Q: What does DFT-PBE give for Ir3EuSi2 in Imma?
A: The shear elastic modulus is 94.8 GPa and the Young modulus is 242 GPa.

Q: What does DFT-r2SCAN give for BeLiBO3 in P-6?
A: The average volume per atom is 8 A^3/atom.
Experimentally, BeLiBO3 (P-1) has a volume of 8.54 Å³/atom (293 K, diffraction).

Q: What does r²SCAN+U+rVV10 give for WBeCl5 in C2/m?
A: The density is 3.27 g/cm3 and the ΔE vs. competing phases is 34 meV/atom.

Q: What does a test of r²SCAN+rVV10's magnetic order (no splitting calculated) give for MoNbSe2I2 in Imm2?
A: The average altermagnetic splitting ⟨ΔE⟩ from HSE06 is 0.000 eV.

Task: estimate the DFT-r2SCAN result for OsCoRe in Ama2.
Answer: formation energy per atom 0.0 eV atom⁻¹

Task: estimate the DFT-HSE06 result for AlPO4 in C222.
Answer: magnetization M 0.0 μB per atom

Q: What does r²SCAN+rVV10 give for PaKF6 in P-31c?
A: The average volume per atom is 19 A^3/atom.

Q: What does DFT-PBE give for GdTiVB6 in Pmma?
A: The average volume per atom is 10 A^3/atom.